Computed values

When orthorhombic MnO4W [No. 65] is calculated with PBE, the lowest Γ-point phonon frequency excluding acoustic modes (imaginary reported as negative) is 101.6 cm^-1.

We ran PBE on Fe3CoNi2P3 [Amm2] and found that its enthalpy of formation is -0.48 eV per atom.

We ran PBE on monoclinic AuIn2Sn2 [No. 15] and found that its shortest Sn–neighbor distance in the first coordination shell is 2.869 angstrom and its d_max from Sn to its first coordination shell is 3.129 angstrom.

When tetragonal Br2CsIPb [No. 123] (under uniaxial strain of +0.8% in the [110] direction) is calculated with PBEsol, the strain energy E_s is 0.135 meV atom⁻¹ and the uniaxial stress (tension positive) is 0.138 GPa.

We ran HSE06@PBE on trigonal C2HfSi [No. 156] (under uniaxial strain of +2% in the [0001] direction) and found that its calculated direct band gap is 1.842 eV.

We ran HSE06 on stannite-type Cu2FeSe4Sn and found that its magnetic moment is 0.00 μB per atom.

When a sheet of SbInSe2Te (+2% biaxial strain in its plane) is calculated with revPBE+D3(BJ) (remark: doubtful), the E_vac − E_CBM is 4.95 eV.

When rhombohedral CIn2N [No. 166] (lattice fixed to that of Sc2CN) is calculated with r2SCAN, the density of electronic states g(E) within roughly 0.2 eV on either side of the Fermi level is 0.379 states/eV per atom and the mean carrier speed at the Fermi energy is 5.358 10⁵ m/s.

We ran revPBE+D3(BJ) on Ga4P3As [Cm] (-3% uniaxial strain along [010]) and found that its hole effective mass (harmonic mean over directions) is 0.186 mₑ.

We ran WC on cubic Fe4GeMgO8 [No. 216] (antiferromagnetic order between adjacent (001) planes) and found that its magnetic moment is 0.00 μB per atom.

We ran PBE on orthorhombic Al3La2O9Sc [No. 65] (at a pressure of 2 GPa) and found that its d_max from Sc to its first coordination shell is 2.659 angstrom and its ΔV/V is -1.003 %.

When InGa3SeS3 [P3m1] (-0.8% biaxial strain in the (0001) plane) is calculated with GW (G0W0 from PBE), the calculated direct band gap is 2.231 eV.

When trigonal C2SiZr [No. 156] (biaxial ε_∥ = +1%, (0001) plane) is calculated with PBEsol (remark: without LO-TO splitting), the top zone-centre optical mode is 842 cm^-1.

We ran PW91 on trigonal CoNiRuSi6 [No. 156] (biaxial ε_∥ = +3%, (0001) plane) and found that its density of electronic states g(E) within roughly 0.2 eV on either side of the Fermi level is 0.377 states/eV per atom.

When monoclinic Ca3O4Pb [No. 12] is calculated with PBE+D3(BJ) (remark: doubtful), the hole effective mass (harmonic mean over directions) is 4.735 mₑ.

When hexagonal SiSn [No. 186] is calculated with r2SCAN, the mass per unit volume is 4.479 g/cm3, the avg. NN distance r_NN is 2.601 angstrom, the a is 4.239 angstrom, the c-axis length is 6.994 angstrom and the shortest interatomic distance involving Sn is 2.601 angstrom.

When orthorhombic O2Si [No. 63] is calculated with AM05, the calculated direct band gap is 6.242 eV. Measurements on O2Si (P42/mnm) find an optical gap of 8.75 eV (single crystal, 290 K, optical absorption threshold).

When rhombohedral CdSe2Zn [No. 160] (biaxial ε_∥ = +3%, (0001) plane) is calculated with HSE06@PBE, the calculated direct band gap is 1.480 eV. In experiments on unstrained CdSe2Zn (alloy, F-43m), the band gap is 2.1 eV (experimental value quoted from Adachi's 2009 compilation).

When Al3PAsSb [P3m1] is calculated with PET-MAD-S 1.6 (machine-learned potential) (remark: without LO-TO splitting), the top zone-centre optical mode is 415 cm^-1.

When h-BN [P63/mmc] (+1.5% biaxial strain in the (0001) plane, other dimensions held) is calculated with GW (G0W0 from PBE), the calculated direct band gap is 4.726 eV. Experimentally, BN (hexagonal (h-BN), P63/mmc) has a smallest direct gap of 6.45 eV (film, doped, 300 K, photocurrent excitation spectroscopy).

When TaCr2 [P63/mmc] (at 5 GPa) is calculated with PBEsol, the a is 4.809 angstrom, the c-axis length is 7.918 angstrom, the mass per unit volume is 11.94 g/cm3, the avg. NN distance r_NN is 2.520 angstrom, the shortest Cr–neighbor distance in the first coordination shell is 2.357 angstrom and the d_max from Cr to its first coordination shell is 2.451 angstrom. Experiment gives TaCr2 (C14, P63/mmc) at ambient pressure a density of 11.2 g/cm³. Experiment gives TaCr2 (MgZn2 type (C14), P63/mmc) at ambient pressure a = 4.925, c = 8.062 Å (high-temperature phase).

We ran HSE06 on GeSiCSn [Pmn21] (-1% uniaxial strain along [001]) and found that its calculated band gap is 0.79 eV.

When C11b Ge2Mo (biaxial ε_∥ = +1%, (001) plane) is calculated with PBEsol, the density of electronic states g(E) within roughly 0.2 eV on either side of the Fermi level is 0.219 states/eV per atom, the mean carrier speed at the Fermi energy is 3.906 10⁵ m/s, the strain energy E_s is 3.520 meV atom⁻¹ and the average in-plane stress (σ_xx + σ_yy)/2 (tensile > 0) is 3.905 GPa.

When cubic Si7Sn [No. 215] (biaxial ε_∥ = +1%, (001) plane) is calculated with MACE-MPA-0 (machine-learned potential), the lowest Γ-point phonon frequency excluding acoustic modes (imaginary reported as negative) is 106.6 cm^-1.

When hexagonal N3TaW2 [No. 190] (biaxial ε_∥ = +1.2%, (0001) plane) is calculated with PBEsol, the V/N is 10.4 Å³/atom.

When trigonal BiGeSb3Te7 [No. 156] is calculated with LDA, the V/N is 30.7 Å³/atom.

We ran LDA on trigonal Al2BP3 [No. 156] (lattice fixed to that of Ga2BP3) and found that its hole effective mass (harmonic mean over directions) is 0.345 mₑ.

We ran PBE on tetragonal Cr2LaO6Y [No. 123] (remark: not the ground state) and found that its enthalpy of formation is -2.63 eV per atom.

We ran PBE on tetragonal As2EuPdPt [No. 129] (biaxial ε_∥ = -1.5%, (001) plane) and found that its magnetic moment is 1.36 μB per atom.

We ran PET-OMat-S (machine-learned potential) on Ni3Au2CuSn6 [P-3m1] and found that its stiffness matrix element C44 is 47.32 GPa, its ν_H is 0.323, its speed of sound (longitudinal, polycrystalline) is 3.847 km s⁻¹, its polycrystalline shear wave velocity is 1.967 km s⁻¹ and its Θ_D (elastic) is 243.8 K.

We ran WC on alpha-ClCs [No. 221] (at a pressure of 1.5 GPa) and found that its calculated direct band gap is 5.139 eV. In the lab, ClCs (Pm-3m) at ambient pressure shows a band gap of 8.4 eV (approximate, exciton absorption not clearly separated, optical absorption).

When tetragonal FeLa2O6Sc [No. 123] (at a pressure of 20 GPa) is calculated with PBE, the density of electronic states g(E) within roughly 0.2 eV on either side of the Fermi level is 0.348 states/eV per atom, the spin polarization ratio near the Fermi energy is -79.49 % and the largest single-site spin moment (m_max) is 1.927 Bohr magnetons.